crystal; space group; system; experimental value; method; remark; result
ZrS2Br2; C2/m; (001) plane strained biaxially by +2%; -; rVV10; without LO-TO splitting; highest optical phonon frequency at Γ 514 cm⁻¹
Ta5Ge; P2/m; -; -; HSE06; -; mean atomic volume 17.5 Å³/atom
BaPdInSn2; I4mm; -; -; HSE06; -; calculated band gap 0.00 eV
LaZn2HgSi; I4mm; -; -; HISS; -; mean atomic volume 20.4 Å³/atom
CdInGaSe2Te2; C2; -; -; PBEsol; -; mean atomic volume 30.2 Å³/atom
CdPt5P; P4/mmm; -; -; PBEsol; without LO-TO splitting; highest optical phonon frequency at Γ 336 cm⁻¹
AlW2Mo5; I4/mmm; -; -; HSE06; -; bulk modulus 266 GPa
Cd2Hg2ZnS5; I-4m2; -; -; PBEsol0; -; "elastic tensor component C33 86.85 GPa; elastic tensor component C44 29.75 GPa; Hill-averaged Poisson ratio 0.364; isotropic aggregate VP 4.023 km/s; shear sound speed (polycrystalline) 1.863 km/s; Debye temperature derived from elastic moduli 217.9 K"
Mg2TeS; Cm; -; -; r2SCAN; -; mean atomic volume 27.7 Å³/atom
YPd2Ga; Fm-3m; -; -; MS2; -; mean atomic volume 17.6 Å³/atom
Ti3Nb; Cmcm; -; -; optB86b-vdW; -; electronic density of states near the Fermi level (within about 0.2 eV) 1.285 states/eV per atom
BaSrLaRuO6; R3; +1.5% uniaxial strain along [11-20]; -; r2SCAN; not the ground state; "largest local spin magnetic moment μ_spin 1.824 μB; energy difference ΔE with respect to the unstrained lattice 1.248 meV per atom; applied uniaxial stress (σ > 0 for tension) 1.786 GPa"
HInSe2; R3m; -; -; MACE-MPA-0 (machine-learned potential); -; E_f -0.30 eV/atom
NaCdAs; P-6m2; -; -; PBEsol; -; E_f -0.24 eV/atom
SrPdPt2O6; Cmmm; (100) plane strained biaxially by +4.5%; -; HSE06; without LO-TO splitting; highest optical phonon frequency at Γ 707 cm⁻¹
ZnAl2Se4; I-42m; -; ZnAl2Se4 (I-4): volume 23.58 Å³/atom (diffraction); PET-MAD-S 1.6 (machine-learned potential); -; mean atomic volume 24.0 Å³/atom